Calculated properties

GeSb2STe3 (space group R3m), 2D slab, 2-layer-thick film / rev-vdW-DF2 (remark: doubtful) / E_vac − EF 5.44 eV
CoV2O6 (space group C2/m), Co_V^{×} defect, 27-atom simulation cell / PBEsol+U / total spin magnetic moment of the cell 13 μB / largest local magnetic moment (spin contribution) 2.902 μB
ordered Sr0.5Ba0.5NbO3 (space group Fm-3m), v_Nb^{×} defect, 30-atom simulation cell, with respect to the elemental phases / DFT (PBE) / E_form 2.62 eV
CdMnZnTe3 (space group Imm2), (010) facet, 4.4 Å thick / DFT (LDA) / theoretical band gap 0.54 eV
TiCoGe (space group P31m) / DFT (LDA) / electronic density of states near the Fermi level (within about 0.4 eV) 0.843 states/eV per atom / largest local magnetic moment (spin contribution) 0.001 μB
Li2Pd4BiAsO8 (space group P4mm) / DFT (PBEsol) (remark: doubtful: it includes the strain energy of another functional's geometry) / energy relative to the composition-weighted average of LiPd2BiO4 and LiPd2AsO4 in their P4/nmm forms -1.659 meV per atom
Hg2SSe (space group P-4m2), neutral S vacancy, 32-atom cell, from the pure elements / DFT (r2SCAN) / E_form 1.24 eV
MgZn3O4 (space group Pm-3m) / MACE-MPA-0+D3(BJ) (machine-learned potential) / maximum phonon frequency at Γ (simulation cell) 465.1 cm⁻¹ / energy relative to the composition-weighted average of MgO and ZnO in their Fm-3m forms -3.843 meV per atom
TiS2 (space group P-3m1), 2D slab, 5-layer-thick film / optB88-vdW / electronic density of states near the Fermi level (within about 0.2 eV) 0.113 states/eV per atom
ordered Sc0.5Al0.5N (space group P3m1) / PET-OMat-S (machine-learned potential) / formation energy from the elements -1.49 eV/atom
AgAu2 (space group Immm), (010) facet, 10.2 Å thick / PBE+D3(BJ) / electronic density of states near the Fermi level (within about 0.2 eV) 0.254 states/eV per atom
MoFeAl6 (space group C2/m) / DFT (PBEsol) / formation energy from the elements -0.21 eV/atom
WSeTe (space group P-6m2), As_Se defect, on 1 of 8 sublattice sites / rev-vdW-DF2 / substitution energy 1.24 eV
YScAlN3 (space group P3m1), Ge_Al defect, on 1 of 4 sublattice sites / DFT (PBEsol) / theoretical width of the largest electronic gap close to EF 0.205 eV / theoretical energy of the lowest unoccupied state relative to the highest occupied state 0.000 eV
wurtzite CuI, (10-10) facet, 11.1 Å thick / DFT (PBE) / E_surf 0.08 J/m²
ε-TaN (space group P-62m), (10-10) facet, 16.4 Å thick / PET-OMat-S (machine-learned potential) / E_surf 2.12 J/m²
ordered Y2Se0.5S0.5Te2 (space group Imm2), (100) facet, 8.9 Å thick / DFT (r2SCAN) / theoretical direct band gap 0.886 eV
NiAl (space group R-3m), Au_Ni defect, in-plane biaxial strain of +1.6%, (0001) orientation (pseudocubic {111}), 1-in-16 substitution / DFT (PBEsol) / electronic density of states near the Fermi level (within about 0.4 eV) 0.489 states/eV per atom
ordered BiSb3Se2.5S0.5Te3 (space group Pm) / PBE+D3(BJ) / CBM effective mass 0.12 m_0
ordered MgGa0.5Al1.5O4 (space group C2/m), Na_Mg defect, on 1 of 4 sublattice sites / DFT (PBE) / theoretical width of the largest electronic gap close to EF 3.358 eV / theoretical energy of the lowest unoccupied state relative to the highest occupied state 0.000 eV
β-GaAlO3 (space group C2/m) / DFT (PBEsol) / theoretical band gap 2.90 eV; vs experimental value: GaAlO3 (alloy, R-3c): band gap = 6.45 eV (film, XPS energy-loss onset)
ordered Al0.25In0.75P0.5As0.5 (space group Pm) / PW91 (remark: doubtful: it includes the strain energy of another functional's geometry) / energy relative to the composition-weighted average of In2PAs and Al2PAs in their R3m forms 24.14 meV per atom
ordered NiGe0.5Si0.5 (space group Pmn21), (100) facet, 8.5 Å thick / DFT (PBE) / average nearest-neighbor distance 2.295 angstrom / separation of the film's two opposite outermost atomic planes 6.880 angstrom / minimum interatomic distance 2.242 angstrom
ScAl3C3 (space group P63/mmc), v_Al^{×} defect (4-fold site), 42-atom simulation cell / DFT (r2SCAN) / mean outward NN displacement Δr around the defect 0.107 angstrom / maximum change in position of a host atom 0.290 angstrom
antifluorite Li2Se (space group Fm-3m), (111) facet, 17.4 Å thick / DFT (r2SCAN) / E_surf 0.34 J/m²
ordered In0.5Ga0.25Al0.25As (space group R3m), In_As^{×} defect (next to 4 In), 32-atom simulation cell, with respect to the elemental phases / DFT (PBEsol) (remark: doubtful) / E_form 1.76 eV
Ag3Ge (space group P-6m2), (11-20) surface, 4.3 Å film / DFT (LDA) / average nearest-neighbor distance 2.674 angstrom / separation of the film's two opposite outermost atomic planes 2.747 angstrom / minimum interatomic distance 2.655 angstrom
alpha-quartz SiO2 (space group P3221), (0001) surface, 12.7 Å film / HSE06@PBE / theoretical direct band gap 5.786 eV; vs experimental value: bulk SiO2 (P42/mnm): optical gap = 8.75 eV (single crystal, 290 K, optical absorption threshold)
ordered Sn0.25Ge0.25Si0.5C (space group Pm) / PBEsol+D3 (remark: doubtful: it includes the strain energy of another functional's geometry) / energy relative to the composition-weighted average of SnSiC2 and GeSiC2 in their R3m forms 20.81 meV per atom
ordered In0.25Al0.75N (space group Cm), (010) facet, 4.8 Å thick / DFT (PBEsol) / E_surf 2.08 J/m²
HfZrGe2O8 (space group I-4), P substituting for O (site 1 of 2), 1 in 16 / DFT (PBEsol) / lattice parameter c 10.99 angstrom / mean separation between the doped site and its nearest neighbour (NN) 1.803 angstrom / per-atom volume change ΔV/V0 9.304 %
ordered Mg0.75Zn0.25O (space group P-43m) / DFT (PBE) / static k value 6.8